Calculated properties

We ran vdW-DF3-opt2 on SiSe2 (No. 164) (lattice parameters set to SiS2 values) (remark: without LO-TO splitting) and found that its highest optical phonon frequency at Γ is 496 cm-1. When unstrained SiSe2 (bulk chain structure of edge-sharing tetrahedra, Ibam) is measured, the highest zone-centre phonon is 515 cm⁻¹ (Raman).

We ran PET-MAD-S 1.6 (machine-learned potential) on Mg2Cd2HgTe5 (R3m) (at 1.5 GPa) (remark: without LO-TO splitting) and found that its highest optical phonon frequency at Γ is 293 cm-1.

We ran r2SCAN on In3Cu6Nb2Ta (No. 65) (remark: without LO-TO splitting) and found that its highest optical phonon frequency at Γ is 217 cm-1.

When Ga7NSb6 (No. 119) is calculated with r2SCAN (remark: without LO-TO splitting), the highest optical phonon frequency at Γ is 308 cm-1.

We ran HSE12s on Al5NbTi2 (No. 47) (remark: without LO-TO splitting) and found that its highest optical phonon frequency at Γ is 364 cm-1.

We ran r2SCAN on Pb3AuBa (No. 107) (lattice parameters set to BaAuIn3 values) (remark: without LO-TO splitting) and found that its highest optical phonon frequency at Γ is 155 cm-1.

When SnCdK2S4 (No. 121) (under biaxial strain of +1.5% in the (110) plane) is calculated with r2SCAN (remark: without LO-TO splitting), the highest optical phonon frequency at Γ is 351 cm-1.

When GaCoMn2 (No. 216) (+3.6% (001) biaxial strain, out-of-plane dimension fixed) is calculated with r2SCAN (remark: without LO-TO splitting), the highest optical phonon frequency at Γ is 254 cm-1.

When Ba2LaZrO6 (C2/m) (-2.4% uniaxial strain along [010]) is calculated with r2SCAN (remark: without LO-TO splitting), the highest optical phonon frequency at Γ is 686 cm-1.

We ran LDA on MgHgO2 (R-3m) (remark: without LO-TO splitting) and found that its highest optical phonon frequency at Γ is 691 cm-1.

When SrBa2As2 (No. 164) (+1.5% (0001) biaxial strain, out-of-plane dimension fixed) is calculated with HSE06 (remark: without LO-TO splitting), the highest optical phonon frequency at Γ is 134 cm-1.

When Cu2InGaSe2Te2 (C2) (+1.5% biaxial strain in the (001) plane) is calculated with PET-OMAD-S (machine-learned potential) (remark: without LO-TO splitting), the highest optical phonon frequency at Γ is 202 cm-1.

We ran PBEsol on ordered AlP0.5As0.5 (No. 115) (pressurized to 1 GPa) (remark: without LO-TO splitting) and found that its highest optical phonon frequency at Γ is 421 cm-1.

We ran PBEsol on Mo2CGe (R3m) (remark: without LO-TO splitting) and found that its highest optical phonon frequency at Γ is 592 cm-1.

We ran PET-MAD-S 1.6+D3(BJ) (machine-learned potential) on ScHAt2 (No. 194) (remark: without LO-TO splitting) and found that its highest optical phonon frequency at Γ is 851 cm-1.

When D022 Ni3V is calculated with PBEsol (remark: without LO-TO splitting), the highest optical phonon frequency at Γ is 279 cm-1.

When CrSeTe (No. 156) is calculated with rVV10 (remark: without LO-TO splitting), the highest optical phonon frequency at Γ is 235 cm-1.

We ran PET-OMat-S (machine-learned potential) on SnCdAsSb (No. 160) (+3% strain applied along the [0001] axis) (remark: without LO-TO splitting) and found that its highest optical phonon frequency at Γ is 203 cm-1.

When Mo2NbC2 (No. 166) is calculated with r2SCAN (remark: without LO-TO splitting), the highest optical phonon frequency at Γ is 636 cm-1.

We ran PBEsol on Rb2TiBr6 (I4/m) (on the lattice of Rb2ZrBr6) (remark: without LO-TO splitting) and found that its highest optical phonon frequency at Γ is 249 cm-1.

We ran HSE06 on Sc2TaNbGe2 (P-4m2) (remark: without LO-TO splitting) and found that its highest optical phonon frequency at Γ is 254 cm-1.

When Ni2Ru2Mo (No. 107) is calculated with r2SCAN (remark: without LO-TO splitting), the highest optical phonon frequency at Γ is 249 cm-1.

When Ba2LaRuO6 (R-3) (-1.5% biaxial strain in the (0001) plane) is calculated with HISS (remark: not the ground state; without LO-TO splitting), the highest optical phonon frequency at Γ is 810 cm-1.

When PdPt3 (No. 139) is calculated with EAM (force field) (remark: without LO-TO splitting), the highest optical phonon frequency at Γ is 184 cm-1.

When AcSBr (P4/nmm) is calculated with PBEsol (remark: without LO-TO splitting), the highest optical phonon frequency at Γ is 253 cm-1.

We ran PBEsol on AuLaSb (No. 186) (remark: without LO-TO splitting) and found that its highest optical phonon frequency at Γ is 168 cm-1.

We ran r2SCAN on B20 CoSi (+2.4% strain applied along the [110] axis) (remark: without LO-TO splitting) and found that its highest optical phonon frequency at Γ is 442 cm-1. Experimentally, unstrained CoSi (B20 cubic, P213) has a highest zone-centre phonon of 423.4 cm⁻¹ (single crystal, 40 K, inelastic neutron scattering).

When ordered In0.25Al0.75As (No. 25) (lattice parameters set to InAl3P4 values) is calculated with r2SCAN (remark: without LO-TO splitting), the highest optical phonon frequency at Γ is 423 cm-1.

When La2OS2 (No. 129) is calculated with r2SCAN+D3(BJ) (remark: without LO-TO splitting), the highest optical phonon frequency at Γ is 504 cm-1.

When CuIrHf (No. 63) is calculated with HSE06 (remark: without LO-TO splitting), the highest optical phonon frequency at Γ is 232 cm-1.

When ZnCdSnO3 (No. 164) is calculated with r2SCAN (remark: without LO-TO splitting), the highest optical phonon frequency at Γ is 462 cm-1.

We ran r2SCAN on In3B2P3As2 (Imm2) (remark: without LO-TO splitting) and found that its highest optical phonon frequency at Γ is 614 cm-1.